Computed values

| formula | symmetry | system | method | remark | result | experiment |
|---|---|---|---|---|---|---|
| CdI2-type GeI2 | P-3m1 | - | DFT-HSE06 | - | mean atomic volume 39.8 Å3/atom | GeI2 (P-6m2): volume = 32.94 Å³/atom (diffraction) |
| half-Heusler TiCoSb | F-43m | - | BLYP | - | computed min. direct gap 1.60 eV | - |
| Pd3Si | Pnma | - | B3LYP | - | enthalpy of formation -0.62 eV atom⁻¹ | formation enthalpy = -0.655 eV/atom (298 K) |
| GdIn3 | Pm-3m | - | vdW-DF3-opt2 | - | lattice parameter a 4.625 Å | a = 4.607 Å (single crystal, 295 K, X-ray diffraction) |
| orthorhombic plumbous bromide | - | - | DFT (LDA) | - | enthalpy of formation -0.88 eV atom⁻¹ | formation enthalpy = -66.2 kcal/mol (PbCl2 type, 298 K) |
| chalcopyrite zinc tin antimonide | - | after r2SCAN+rVV10 structural relaxation | r2SCAN+rVV10 with independent particles and HSE06's gap | - | high-frequency relative permittivity 15.4 | - |
| CsCl-type LuIr | - | - | rVV10 | - | spin magnetic moment of Ir 0.00 μB | - |
| calcium magnesium silicide (CaMgSi) | Pnma | - | r2SCAN+D3 | - | lattice parameter a 7.418 Å; lattice constant b 4.401 Å; lattice constant c 8.205 Å | a = 7.476, b = 4.426, c = 8.301 Å (powder XRD, on the paper's own axes) |
| cubic aluminium antimonide | - | - | vdW-DF3-opt2 | - | mean atomic volume 29.6 Å3/atom | volume = 28.86 Å³/atom (diffraction) |
| 2H-gallium monosulfide | - | - | SCAN | - | mean atomic volume 22.3 Å3/atom | volume = 21.57 Å³/atom (diffraction) |
| perovskite barium metastannate | - | - | revPBE | - | compression modulus 124 GPa | bulk modulus = 176 GPa (cubic perovskite, powder, 300 K, high-pressure synchrotron x-ray diffraction) |
| Cs2ZnGe3Te8 | P212121 | - | rVV10 | - | computed energy band gap 0.28 eV | band gap = 1.07 eV (orthorhombic) |
| Cr23C6 | Fm-3m | - | PBE+D3 | - | net magnetization 0.00 Bohr magnetons per atom | - |
| La5Ge3 | P6_3/mcm | - | DFT-PBEsol | - | lattice parameter a 8.930 Å; lattice constant c 6.749 Å | a = 8.946, c = 6.893 Å (polycrystal, powder X-ray diffraction) |
| K3SmAs2S8 | C2/c | - | HSEsol | 4f levels left out | computed min. direct gap 2.96 eV | band gap = 2.2 eV (UV/vis/NIR spectroscopy) |
| rhombohedral dibismuth tritelluride | - | - | DFT-PBE | - | compression modulus 14 GPa | bulk modulus = 32.5 GPa (alpha, rhombohedral tetradymite) |